r2SCAN predicts that ScTa [P-3m1] has a density of states N(E) averaged over approximately EF ± 0.2 eV of 1.093 states/eV per atom and an average vF of 2.274 10⁵ m/s. PBEsol predicts that PtCo2NiB4 [Pm] (-1.5% biaxial strain in the (100) plane, other dimensions held) has a calculated E_gap of 0.00 eV. When unstrained KNbO3 (rhombic, Amm2) is measured, the density is 4.64 g/cm³. PBE gives rhombohedral KNbO3 [R3m] (+0.8% biaxial strain in the (0001) plane) an a of 5.781 angstrom, a c lattice constant of 7.035 angstrom, a mass per unit volume of 4.404 g/cm^3, an avg. NN distance rNN of 2.070 angstrom, a shortest O nearest-neighbour distance of 1.891 angstrom and a maximum first-shell bond length around oxygen of 1.891 angstrom. When HfGa (Pbcm) is measured, the volume is 18.35 Å³/atom (diffraction). MACE-MPA-0 (machine-learned potential) predicts that HfGa [P-6m2] has a volume per atom of 19.6 Å^3/atom. PET-OMat-S (machine-learned potential) gives Ge7Sn5 [R3] a G_VRH of 29.98 GPa, an E_Hill of 74.22 GPa, a C11 of 90.93 GPa, a C12 of 30.20 GPa, a C13 of 19.40 GPa and a C33 of 104.8 GPa. In experiments on NaSnP (P63mc), a = 3.882, c = 11.68 Å (298 K, powder XRD). PBEsol gives NaSnP [P63mc] an a of 3.868 angstrom, a c lattice constant of 11.64 angstrom, a mass per unit volume of 3.803 g/cm^3 and an avg. NN distance rNN of 2.711 angstrom. LDA predicts that Bi3TiAl2O9 [P4/mmm] (at 8 GPa) has a volume per atom of 10.6 Å^3/atom. SevenNet-0 (machine-learned potential) predicts that HfCrN2 [P-6m2] has a lowest optical phonon frequency at Γ (imaginary shown as negative) of -96.50 cm-1.